Calculations on W₂GaP (tungsten gallium phosphide) (space group P4mm, No. 99) (constrained to the W₂SiP lattice) with SOGGA11 yield a lowest zone-center optical phonon frequency (negative if imaginary) of 121.9 cm-1.
With HSE06, we obtain for Pb3CdSSe3 (space group Imm2) a calculated bandgap of 1.34 eV.
Calculations on SrAgSi₃ (strontium silver silicide) (space group Fmm2, No. 42) with PBEsol yield a calculated bandgap of 0.00 eV.
With rVV10, we obtain for germanium selenide (GeSe) (space group P3m1, No. 156) a mass density of 4.645 g cm⁻³, a mean nearest-neighbour (NN) spacing of 2.623 angstrom, a lattice parameter a of 3.796 angstrom, a c of 4.343 angstrom and an average Se-site bond length (3 nearest neighbors) of 2.623 angstrom. When GeSe (Pnma) is measured, the density is 5.6 g/cm³.
Calculations on MgSnTe₂ (magnesium tin telluride) (space group R3̄m, No. 166) (1 GPa) with LDA yield a D(E) averaged from about 0.2 eV below to about 0.2 eV above EF of 0.043 states/eV per atom.
With PBEsol, we obtain for ilmenite lithium niobate an atomic volume of 11.0 Å³/atom. When it is measured, the volume is 11.26 Å³/atom (diffraction).
Calculations on Y₂CrN (yttrium chromium nitride) (space group R3̄m, No. 166) (-1.5% isotropic strain within the (0001) plane) with MS-B86bl yield a net magnetization of 0.81 μ_B/atom.
With DD-r2SCANH, we obtain for GaAl3SbAs3 (space group R3m) a calculated lowest direct bandgap of 1.578 eV.
Calculations on γ-molybdenum monocarbide (space group P6̄m2, No. 187) (+1% isotropic strain within the (101̄0) plane) with PBEsol yield a D(E) averaged from about 0.2 eV below to about 0.2 eV above EF of 0.214 states/eV per atom, a Fermi velocity averaged over the Fermi surface of 5.586 10⁵ m/s, an elastic strain energy of 5.041 meV per atom and a mean biaxial stress (tension positive) of 7.835 GPa.
With PET-OMAD-S (machine-learned potential), we obtain for LiIn₂SbTe₂ (space group I4̄m2, No. 119) an E_f of -0.41 eV/atom.
Calculations on Rb₂SeSO₅ (space group P1, No. 1) with LDA (remark: doubtful) yield an electron band mass of 3.33 m_0.
With PBEsol, we obtain for intermetallic TiNbZn₆ (space group P4/mmm, No. 123) a c33 of 177.2 GPa, a c44 of 93.49 GPa, a ν_VRH of 0.280, a polycrystalline P-wave velocity of 5.283 km s⁻¹, a transverse wave speed cT in a polycrystalline solid of 2.920 km s⁻¹ and an elastic-constant Debye temperature TD of 397.8 K.
With PBEsol, we obtain for MgPb₃Sn₂Se₆ (magnesium lead tin selenide) (space group P3m1, No. 156) (+3.6% shear, axes [112̄0] and [11̄00]) an elastic strain energy of 3.085 meV per atom and a shear stress of 1.040 GPa.
With PET-OMat-S (machine-learned potential), we obtain for intermetallic Mo₄Ni₃ (space group P6/mmm, No. 191) an E_f of 0.01 eV/atom.
With mTASK, we obtain for Zr3SiO8 (space group I-42m) a calculated bandgap of 5.52 eV.
With r2SCAN, we obtain for Ag₂FeBr₄ (silver iron bromide) (space group Cmmm, No. 65) an atomic volume of 26.5 Å³/atom.